LiCu3TiS4 (P-43m): theory against experiment

Band gap: measured: 2.23 eV (powder, diffuse reflectance) | calculated: CAM-B3LYP, on the r2SCAN structure 5.36 eV; r2SCAN0, on the r2SCAN structure 3.44 eV; HSE06+D3 2.58 eV; revPBE+D3 1.56 eV; PBEsol with its own U and V, on the r2SCAN structure 1.80 eV; PBE0 3.33 eV; BLYP 1.50 eV; HSE06 2.58 eV; PBE 1.54 eV; DD-r2SCANH with spin-orbit coupling, on the r2SCAN structure 2.76 eV; mBJ, on the r2SCAN structure 1.67 eV; LDA 1.53 eV; PBEsol 1.54 eV; r2SCAN 1.72 eV
Lattice constant a: measured: 5.506 Å (single crystal, 293 K, single-crystal X-ray diffraction) | calculated: HSE06 5.519 Å; PBE 5.514 Å; BEEF-vdW 5.543 Å; r2SCAN0 5.498 Å; LDA 5.349 Å; PBEsol 5.419 Å; LAK 5.56 Å; r2SCANh 5.477 Å; optB88-vdW 5.497 Å; PBE0 5.517 Å; r2SCAN 5.475 Å; SCAN 5.456 Å; optB86b-vdW 5.462 Å; BLYP 5.631 Å